Q: What does r2SCAN give for Mo1 N2 Zr1 (P6̄m2)?
A: The D(E) averaged from about 0.2 eV below to about 0.2 eV above EF is 0.382 states/eV per atom and the avg. Fermi velocity vF is 4.454 10⁵ m/s.

Q: What does HSE06@PBE give for Al1 In3 P4 (Amm2) (uniaxial strain ∥ [010]: +1%)?
A: The calculated bandgap is 1.6 eV.
Experimentally, Al1 In3 P4 (alloy, P63mc) has a band gap of 2.05 eV (nanostructure, 300 K, cathodoluminescence).

Q: What does PBEsol give for Mg1 Mn1 Te2 (P3̄m1) (remark: not the ground state)?
A: The E_f is -0.4 eV per atom.

Q: What does PBE give for W2CrO9 (Cmmm)?
A: The V/N is 15 Å3/atom.

Q: What does PBE give for zinc silicon nitride (P3m1) (uniaxial strain ∥ [0001]: -0.5%)?
A: The V/N is 11 Å3/atom.

Task: estimate the PBEsol result for a two-dimensional crystal of Ge1 S4 Sn1.
Answer: E_vac − E_CBM 5.5 eV

Task: estimate the PBEsol result for zinc-blende CdTe (F-43m).
Answer: mass density 5.822 g/cm³, average nearest-neighbor distance 2.812 Å, lattice parameter along the a axis 6.494 Å and mean Cd-site bond distance (CN = 4) 2.812 Å
When CdTe (F-43m) is measured, the density is 5.9 g/cm³ (298 K) and a = 6.48 Å (β, cubic).

Task: estimate the LDA result for Al3 As1 P2 (Imm2) (+1.6% (001) biaxial strain) (remark: without LO-TO splitting).
Answer: highest optical phonon frequency at Γ 428 cm⁻¹